DFT results

With PET-MAD-S 1.6 (machine-learned potential), we obtain for NaLiZrSe3 in C2/m an atomic volume of 22.3 Å³ per atom.

With DFT (PBEsol), we obtain for Ba4ZnCd in Cmmm an atomic volume of 42.1 Å³ per atom.

With r²SCAN+SOC, we obtain for AgAuCaIn in No. 216 an atomic volume of 21.1 Å³ per atom.

Calculations on YMnCo4 in F-43m with r2SCAN meta-GGA yield an atomic volume of 14.0 Å³ per atom.

With r2SCAN meta-GGA, we obtain for WFe3Si2 in P4/mmm an atomic volume of 11.0 Å³ per atom.

With rMS-RPBEl, we obtain for In3Ru in No. 136 (+1.6% uniaxial strain along [110]) an atomic volume of 22.7 Å³ per atom.

With SOGGA, we obtain for ordered In0.4Ga0.6As0.6Sb0.4 in No. 160 an atomic volume of 27.0 Å³ per atom.

Calculations on cinnabar (HgS) in P3221 (+1% biaxial strain in the (0001) plane) with PET-OMAD-S+D3(BJ) (machine-learned potential) yield an atomic volume of 21.7 Å³ per atom. Measurements on unstrained HgS (P3221) find a volume of 23.55 Å³/atom (diffraction).

Calculations on FH2RbSr in No. 123 with r²SCAN-L yield an atomic volume of 21.3 Å³ per atom.

Calculations on CNbSiZr in No. 186 with HSE06 hybrid DFT yield an atomic volume of 14.7 Å³ per atom.

With DFT (PBEsol), we obtain for MgZn2O3 in I-4m2 (-0.75% biaxial strain in the (110) plane) an atomic volume of 11.8 Å³ per atom.

With r²SCAN+SOC, we obtain for AuCaGe in No. 194 an atomic volume of 22.2 Å³ per atom. Experimentally, AuCaGe (Pnma) has a volume of 20.76 Å³/atom (diffraction).

With BEEF-vdW, we obtain for P2Pb2Te5 in No. 164 an atomic volume of 30.8 Å³ per atom.

Calculations on Hf2S3Se3Ti in No. 146 with r²SCAN+rVV10 yield an atomic volume of 22.8 Å³ per atom.

With rev-vdW-DF2, we obtain for NbRuTiW in No. 47 an atomic volume of 15.8 Å³ per atom.

With MACE-MPA-0 (machine-learned potential), we obtain for In3Ga5P2As6 in R3m (at 1 GPa) an atomic volume of 24.8 Å³ per atom.

Calculations on C3Si2Ti in No. 156 (at 15 GPa) with PET-OMAD-S+D3(BJ) (machine-learned potential) yield an atomic volume of 10.3 Å³ per atom.

With DFT-LDA, we obtain for GaGe5 in No. 164 an atomic volume of 18.1 Å³ per atom.

Calculations on ordered CaRu2GeAs0.5P0.5 in No. 38 with r2SCAN meta-GGA yield an atomic volume of 17.5 Å³ per atom.

With r2SCAN meta-GGA, we obtain for bismuth oxyselenide in No. 139 an atomic volume of 18.6 Å³ per atom. In experiments on Bi2O2Se (I4/mmm), the volume is 18.49 Å³/atom (diffraction).

Calculations on Br2PSbSr4 in No. 119 with MACE-MPA-0 (machine-learned potential) yield an atomic volume of 35.2 Å³ per atom.

Calculations on C7Si6Ti in No. 160 with DFT (PBEsol) yield an atomic volume of 10.7 Å³ per atom.

With DFT-LDA, we obtain for Ta3Mg in P4/mmm an atomic volume of 17.6 Å³ per atom.

Calculations on O4SbSc in No. 65 (+0.8% uniaxial strain along [010]) with DFT (PBEsol) yield an atomic volume of 12.0 Å³ per atom.